{"compound": "Mg2GeO4", "space_group": "Imma", "method": "DFT-PBEsol", "remark": "without LO-TO splitting", "highest zone-center phonon frequency [cm-1]": 773, "experimental value": "Mg2GeO4 (Fd-3m): highest zone-centre phonon 777 cm⁻¹ (powder, Raman)"}
{"compound": "2H-SiGe", "system": "[11-20], [0001] shear strain component = +1.2%", "method": "PET-OMat-S (machine-learned potential)", "remark": "without LO-TO splitting", "highest zone-center phonon frequency [cm-1]": 398, "experimental value": "Si0.5Ge0.5 (diamond-type random alloy, Fd-3m): highest zone-centre phonon 490 cm⁻¹ (film, 300 K, Raman scattering)"}
{"compound": "Cs2BaMg2S4", "space_group": "C2/m", "method": "DFT-r2SCAN", "remark": "without LO-TO splitting", "highest zone-center phonon frequency [cm-1]": 387}
{"compound": "YLi2RbCl6", "space_group": "R-3", "method": "SG4", "remark": "without LO-TO splitting", "highest zone-center phonon frequency [cm-1]": 323}
{"compound": "CsZn4BiAs2", "space_group": "P4/mmm", "method": "DFT-r2SCAN", "remark": "without LO-TO splitting", "highest zone-center phonon frequency [cm-1]": 215}
{"compound": "Y2In2AlN5", "space_group": "R-3m", "system": "+3% shear strain between [0001] and [11-20]", "method": "DFT-r2SCAN", "remark": "without LO-TO splitting", "highest zone-center phonon frequency [cm-1]": 645}
{"compound": "CdInGaSe2Te2", "space_group": "C2", "method": "DFT-PBEsol", "remark": "without LO-TO splitting", "highest zone-center phonon frequency [cm-1]": 235}
{"compound": "CaGe2Br6", "space_group": "R-3m", "method": "r2SCAN+rVV10", "remark": "without LO-TO splitting", "highest zone-center phonon frequency [cm-1]": 266}
{"compound": "CuSe", "space_group": "Pmmn", "system": "with the lattice vectors of CuTe", "method": "r2SCAN+D3(BJ)", "remark": "without LO-TO splitting", "highest zone-center phonon frequency [cm-1]": 221, "experimental value": "unstrained CuSe (hexagonal CuSe, P63/mmc): highest zone-centre phonon 262 cm⁻¹ (powder, micro-Raman spectroscopy)"}
{"compound": "L12 Ni3Ge", "space_group": "Pm-3m", "system": "uniaxial strain ∥ [111]: +0.8%", "method": "DFT-HSE06", "remark": "without LO-TO splitting", "highest zone-center phonon frequency [cm-1]": 299}
{"compound": "Ni2PtW", "space_group": "I-4m2", "method": "DFT-r2SCAN", "remark": "without LO-TO splitting", "highest zone-center phonon frequency [cm-1]": 253}
{"compound": "ZrWS2Se2", "space_group": "P3m1", "system": "+0.8% (0001) biaxial strain", "method": "GFN1-xTB (tight binding)", "remark": "doubtful: it relaxed to a cell whose proportions differ from the given one's by over 8%; without LO-TO splitting", "highest zone-center phonon frequency [cm-1]": 369}
{"compound": "Al2PtRu2Ti", "space_group": "Cmmm", "method": "PET-OMAD-S (machine-learned potential)", "remark": "without LO-TO splitting", "highest zone-center phonon frequency [cm-1]": 342}
{"compound": "ZnAl2GeO6", "space_group": "R3", "method": "DFT-r2SCAN", "remark": "without LO-TO splitting", "highest zone-center phonon frequency [cm-1]": 733}
{"compound": "YCuGa2Al4", "space_group": "P4/mmm", "method": "DFT-PBEsol", "remark": "without LO-TO splitting", "highest zone-center phonon frequency [cm-1]": 354}
{"compound": "LaHCl2", "space_group": "R3m", "method": "r2SCAN+D3(BJ)", "remark": "without LO-TO splitting", "highest zone-center phonon frequency [cm-1]": 1090}
{"compound": "ZnSr2Se2F2", "space_group": "P-4m2", "method": "DFT-PBEsol", "remark": "without LO-TO splitting", "highest zone-center phonon frequency [cm-1]": 306}
{"compound": "Ga2Se2S", "space_group": "Cm", "system": "-3% (100) biaxial strain", "method": "PET-OMAD-S+D3(BJ) (machine-learned potential)", "remark": "without LO-TO splitting", "highest zone-center phonon frequency [cm-1]": 358}
{"compound": "MoNbS3Se", "space_group": "P3m1", "system": "+1.5% uniaxial deformation along [11-20], cell otherwise fixed", "method": "rVV10", "remark": "without LO-TO splitting", "highest zone-center phonon frequency [cm-1]": 393}
{"compound": "GaAl3BP5", "space_group": "R3m", "system": "+1% biaxial strain in the (0001) plane", "method": "DFT-r2SCAN", "remark": "without LO-TO splitting", "highest zone-center phonon frequency [cm-1]": 725}
{"compound": "Sc3P2Se", "space_group": "Immm", "system": "with the lattice vectors of Sc3As2Se", "method": "DFT-HSE06", "remark": "without LO-TO splitting", "highest zone-center phonon frequency [cm-1]": 311}
{"compound": "Zn4BeSSe4", "space_group": "R3m", "method": "DFT-PBEsol", "remark": "without LO-TO splitting", "highest zone-center phonon frequency [cm-1]": 524}
{"compound": "AgMgF3", "space_group": "R-3", "method": "DFT-PBEsol", "remark": "without LO-TO splitting", "highest zone-center phonon frequency [cm-1]": 440}
{"compound": "rock salt CdO", "system": "-1.2% (001) biaxial strain", "method": "DFT-r2SCAN", "remark": "without LO-TO splitting", "highest zone-center phonon frequency [cm-1]": 296, "experimental value": "unstrained CdO (rocksalt, Fm-3m): highest zone-centre phonon 262 cm⁻¹ (infrared measurements)"}
{"compound": "Mg3Ru", "space_group": "P63/mmc", "method": "MACE-MPA-0 (machine-learned potential)", "remark": "without LO-TO splitting", "highest zone-center phonon frequency [cm-1]": 352}
{"compound": "Sr2Zn2GeSn", "space_group": "P-6m2", "method": "DFT-HSE06", "remark": "without LO-TO splitting", "highest zone-center phonon frequency [cm-1]": 212}
{"compound": "Mg5Se2Te3", "space_group": "I-4m2", "method": "DFT-HSE06", "remark": "without LO-TO splitting", "highest zone-center phonon frequency [cm-1]": 303}
{"compound": "NiAs-type BaO", "space_group": "P63/mmc", "system": "-3% biaxial strain in the (11-20) plane", "method": "rigid-ion Morse (force field)", "remark": "without LO-TO splitting", "highest zone-center phonon frequency [cm-1]": 488, "experimental value": "unstrained BaO (Fm-3m): highest zone-centre phonon 146 cm⁻¹ (infrared TO mode)"}
{"compound": "In3GaAlSb5", "space_group": "R3m", "method": "DFT-r2SCAN", "remark": "without LO-TO splitting", "highest zone-center phonon frequency [cm-1]": 314}
{"compound": "AlIn4P5", "space_group": "I-4m2", "method": "DFT-r2SCAN", "remark": "without LO-TO splitting", "highest zone-center phonon frequency [cm-1]": 414}
{"compound": "HgMgO2", "space_group": "R-3m", "method": "PBEsol+D3(BJ)", "remark": "without LO-TO splitting", "highest zone-center phonon frequency [cm-1]": 671}
{"compound": "AlLuB2O6", "space_group": "R-3", "method": "DFT-PBEsol", "remark": "without LO-TO splitting", "highest zone-center phonon frequency [cm-1]": 1242}